Calculated properties

* tetragonal ordered Ba₀.₅Ca₀.₅HfO₃ in I-42m, no. 121: GGA-PBEsol calculated band gap 4.08 eV
* Cs2GeCl6 in Fm-3m, -2.25% biaxial strain in the (001) plane: GGA-PBE calculated smallest direct gap 2.092 eV
* vacancy-ordered double perovskite K₂PtBr₆ in Fm-3m, no. 225: GGA-PBE density 4.235 g/cm³, mean distance to the nearest neighbour 2.776 Å, lattice constant a 10.57 Å, mean distance from the Pt site to its 6 nearest neighbours 2.500 Å; vs measured: density = 4.66 g/cm³, a = 10.38 Å (K2PtCl6 type (J1_1))
* MgSnO3 in Pm-3m: GW (G₀W₀@PBE) calculated smallest direct gap 3.156 eV
* Fe2CoNi in Cmcm, on the lattice of Fe2CoPd: GGA-PBEsol calculated band gap 0.00 eV
* Cr8Ag5O16 in P-1: PBE+U volume 13.0 Å³/atom
* orthorhombic TiNbTa₂Si₈ in C222, no. 21, under biaxial strain of -1.2% in the (010) plane: PET-OMat-S (machine-learned potential) energy relative to the unstrained cell 5.955 meV/atom, mean in-plane stress, positive in tension -5.552 GPa
* hexagonal Nb₅N₆ in P6₃/mcm, no. 193, under biaxial strain of -2% in the (11-20) plane: PET-MAD-S 1.6 (machine-learned potential) energy relative to the unstrained cell 14.89 meV/atom, mean in-plane stress, positive in tension -10.95 GPa
* BaZrFe4P4 in C2/m, -1.6% biaxial strain in the (100) plane: PET-OMat-S (machine-learned potential) volume 15.2 Å³/atom
* PbGeSSe in Pmn21, +3% shear strain between [001] and [100]: GGA-PBEsol mean distance to the nearest neighbour 2.675 Å, shortest distance from Pb to its first shell of neighbours 2.818 Å, longest distance from Pb to its first shell of neighbours 3.149 Å
* MoGeSi in I4mm, +3% biaxial strain in the (001) plane: GGA-PBEsol strain normal to the (001) plane -1.121 %
* orthorhombic RuCo₇ in Amm2, no. 38, +2% strain along [010], no Poisson relaxation: SevenNet-l3i5 (machine-learned potential) energy relative to the unstrained cell 4.163 meV/atom, uniaxial stress, positive in tension 5.784 GPa
* monoclinic AuAlSSe in Cc, no. 9: r²SCAN mean electron mass 0.47 m_e
* B3AlAs2Bi2 in Cm: GGA-PBE density 6.638 g/cm³, mean distance to the nearest neighbour 2.218 Å, lattice constant a 12.94 Å, lattice constant b 3.672 Å, lattice constant c 6.722 Å, β of the conventional cell 100.6 °
* Zn7S4Se3 in R3m, R3m order with 14% unlike pairs: PBE0 calculated smallest direct gap 3.183 eV
* tetragonal Fe₉CoPd₂ in P4/mmm, no. 123: EAM (force field) shear modulus (Hill average) 71.09 GPa, Young's modulus (Hill average) 188.6 GPa, elastic constant C11 307.2 GPa, elastic constant C12 84.15 GPa, elastic constant C13 156.4 GPa, elastic constant C33 221.9 GPa
* InSbSe₃, ultrathin sheet, in the BiSbSe₃ lattice: HSEsol (remark: doubtful) ionization energy 6.38 eV
* Ga3Al3NAs5 in Pm, -1.2% uniaxial strain along [001]: GGA-PBEsol density of states within about 0.4 eV of the Fermi level 0.036 states/eV per atom, energy relative to the unstrained cell 1.157 meV/atom, uniaxial stress, positive in tension -1.529 GPa
* PtNi3Si4 in Amm2: r²SCAN density of states within about 0.2 eV of the Fermi level 0.247 states/eV per atom
* trigonal ordered In₀.₅Ga₀.₅P₀.₅Sb₀.₅ in P3m1, no. 156, under biaxial strain of -2% in the (0001) plane: r²SCAN+D3(BJ) density of states within about 0.2 eV of the Fermi level 0.150 states/eV per atom, mean Fermi velocity 3.448 10⁵ m/s
* LaBiTi2O6 in P4/mmm: GGA-PBEsol volume 12.1 Å³/atom
* δ-MoN in P63mc, -2% biaxial strain in the (0001) plane: GGA-PBE density of states within about 0.4 eV of the Fermi level 0.430 states/eV per atom, energy relative to the unstrained cell 16.56 meV/atom, mean in-plane stress, positive in tension -12.88 GPa
* PbSi2C3 in P3m1, at 3 GPa: PET-OMat-S (machine-learned potential) lowest optical phonon at the zone centre (negative if imaginary) 101.9 cm⁻¹
* tetragonal LiSbTa₂N₄ in I-4m2, no. 119: PET-MAD-S 1.6 (machine-learned potential) shear modulus (Hill average) 94.34 GPa, Young's modulus (Hill average) 245.7 GPa, elastic constant C11 449.3 GPa, elastic constant C12 154.3 GPa, elastic constant C13 58.68 GPa, elastic constant C33 430.4 GPa
* orthorhombic NaBiS₂ in Fdd2, no. 43: GGA-PBEsol lattice constant a 7.973 Å, lattice constant b 11.61 Å, lattice constant c 7.977 Å, density 5.329 g/cm³, mean distance to the nearest neighbour 2.740 Å
* YSeH in P-6m2, +1.5% biaxial strain in the (0001) plane: PET-OMat-S (machine-learned potential) energy relative to the unstrained cell 4.911 meV/atom, mean in-plane stress, positive in tension 3.023 GPa
* rock-salt PbTe in Fm-3m, -1.2% uniaxial strain along [001]: GGA-PBEsol lowest optical phonon at the zone centre (negative if imaginary) 43.26 cm⁻¹
* hexagonal FeAs in P6₃/mmc, no. 194, in the FeSb lattice: GGA-PBEsol mean distance to the nearest neighbour 2.534 Å, mean distance from the As site to its 6 nearest neighbours 2.594 Å
* LiCo3Fe3Ge4 in R3m: GGA-PBE net moment 0.54 μB/atom
* trigonal TiMoN₂ in P-3m1, no. 164: PBEsol+SOC calculated band gap 0.00 eV
* As in Cmce: PBE+D3(BJ) (remark: without LO-TO splitting) top optical phonon 252 cm-1; vs measured: highest zone-centre phonon = 257.9 cm⁻¹ (orthorhombic black-phosphorus type, polarised Raman spectroscopy)
* zinc-blende ZnSe in F-43m, no. 216, under biaxial strain of +3% in the (111) plane: PET-OMat-S (machine-learned potential) volume 24.7 Å³/atom; vs measured: unstrained ZnSe (F-43m): volume = 22.55 Å³/atom (diffraction)